Computed values

crystal, space group, system, method, remark, result, lab value
rhombohedral ordered CdSe0.5Te0.5, R3m, "(11-20) surface plane, 6.7 Å thick", HSE06@PBE, -, calculated band gap Eg 2.17 eV, -
tetragonal Cd2HgZnTe4, I-4, "neutral Hg on the Cd site (site 1 of 2), vs. pure elements, 40 atoms/cell", SevenNet-l3i5 (machine-learned potential), -, E_f 0.60 eV, -
hexagonal LiYGa4, P-6m2, -, DFT-PBE, -, atomic volume 19.0 Å3/atom, volume = 18.48 Å³/atom (diffraction)
Ag3Bi, Pm-3m, "Cd substituting for Bi, 1 in 8", DFT (LDA), doubtful, "near-Fermi-level density of states (DOS, window half-width ≈ 0.4 eV) 0.254 states/eV per atom", -
AlNbN2, R-3m, "(11-20) surface, 8.6 Å film", DFT (LDA), -, calculated band gap Eg 0.00 eV, -
rhombohedral BiCrO3, R32, -, r2SCAN+rVV10, -, magnetization M 0.60 μB per atom, "BiCrO3 (C2/c): saturation moment per atom = 0.01 μB (in a saturating field, approximate weak net moment of antiferromagnet, below 120 K)"
TiTaSiGe, Cm, "(010) surface, 5.4 Å film", optB86b-vdW, -, "near-Fermi-level density of states (DOS, window half-width ≈ 0.2 eV) 0.842 states/eV per atom", -
α-LiIO3, -, -, WC, -, conduction-band effective mass 0.89 m_0, -
hexagonal ordered Hf0.25Zr0.75, P6_3/mmc, "Hf-site Sc, on 1 of 6 sublattice sites", DFT-PBEsol, -, "near-Fermi-level density of states (DOS, window half-width ≈ 0.4 eV) 0.993 states/eV per atom", -
SrCu2O3, Cmmm, "neutral Li interstitial, 36-atom cell", DFT-PBEsol, -, "near-Fermi-level density of states (DOS, window half-width ≈ 0.4 eV) 0.307 states/eV per atom", -
orthorhombic Co3NiSi8, Cmmm, "neutral Co-site vacancy (site 1 of 2), simulation box of 24 atoms", DFT-PBE, -, "near-Fermi-level density of states (DOS, window half-width ≈ 0.4 eV) 0.288 states/eV per atom", -
zinc-blende BP, F-43m, "(110) surface, 4.8 Å film", DFT-PBE, -, specific surface energy 1.98 J/m2, -
M'-LuTaO4, P2/c, -, DFT-PBEsol, -, frequency of the highest optical mode at Γ in the computed cell 810.4 cm^-1, -
trigonal WMoSe2Te2, P3m1, "W-site Ta, on 1 of 4 sublattice sites", rev-vdW-DF2, -, ΔE_sub -0.73 eV, -
trigonal ordered Sc0.5In0.5N, P3m1, "neutral Sc on the In site, vs. pure elements, 36 atoms/cell", DFT-PBEsol, -, E_f -3.65 eV, -
AlN, F-43m, "(110) surface, 9.3 Å film", LAK, -, calculated minimum direct band gap 3.503 eV, "AlN (F-43m): smallest direct gap = 5.93 eV (film, spectroscopic ellipsometry)"